Calculated properties

r²SCAN gives BaMg2Te3 in C2/m a theoretical band gap Eg of 2.44 eV.
r2SCAN+rVV10 gives Tl2HgGeTe4 in I-42m a theoretical band gap Eg of 0.15 eV.
HSE predicts that ReSi18(NH)9(NH2)N20 in P1 has a theoretical band gap Eg of 2.78 eV.
r²SCAN gives Mo4RhB4 in P-4m2 a theoretical band gap Eg of 0.00 eV.
r²SCAN gives ScMg2Si2 in P-1 a theoretical band gap Eg of 0.00 eV.
r²SCAN predicts that AlRuO3 in P2_12_12 has a theoretical band gap Eg of 0.94 eV.
r²SCAN predicts that Co2GeS4 in Pmn2_1 has a theoretical band gap Eg of 1.17 eV.
r²SCAN predicts that Sc4TiN4 in I4/m has a theoretical band gap Eg of 0.00 eV.
HSE gives BaPrZnSbO6 in Pc (remark: 4f levels left out) a theoretical band gap Eg of 4.00 eV.
r²SCAN gives NiInGe in Cmce a theoretical band gap Eg of 0.00 eV.
rev-vdW-DF2 gives RbSn2P2 in R-3m a theoretical band gap Eg of 0.00 eV.
r²SCAN predicts that ZrCoRhIn in F-43m has a theoretical band gap Eg of 0.00 eV.
r²SCAN predicts that Mo3Cr in Pm-3n has a theoretical band gap Eg of 0.00 eV.
r²SCAN predicts that Nb7WMn4Ge2 in Pmm2 has a theoretical band gap Eg of 0.00 eV.
HSE gives ordered AlSb0.5As0.5 in R3m a theoretical band gap Eg of 1.19 eV.
r²SCAN gives Co21Sn2B6 in Fm-3m a theoretical band gap Eg of 0.00 eV.
r²SCAN gives Mg4SnB2 in R3m a theoretical band gap Eg of 0.00 eV.
r²SCAN predicts that SrRu2O4 in P2_1/m has a theoretical band gap Eg of 0.58 eV.
r2SCAN+U gives orthorhombic NdCrO3 (remark: 4f levels left out) a theoretical band gap Eg of 2.95 eV. When NdCrO3 (Pnma) is measured, the optical gap is 3.1 eV (at room temperature, from a Tauc plot of absorption, on a polycrystal).
HSE gives Cs4Sn2Ge7 in Fmm2 a theoretical band gap Eg of 1.50 eV.
r2SCAN+rVV10 gives Cd9Br16 in R-3 a theoretical band gap Eg of 0.81 eV.
r²SCAN gives Ba2WPN5 in Pm a theoretical band gap Eg of 2.68 eV.
r2SCANh gives Th3Ir2Ga2 in Immm a theoretical band gap Eg of 0.00 eV.
HSE gives SnS6 in P-1 a theoretical band gap Eg of 1.65 eV.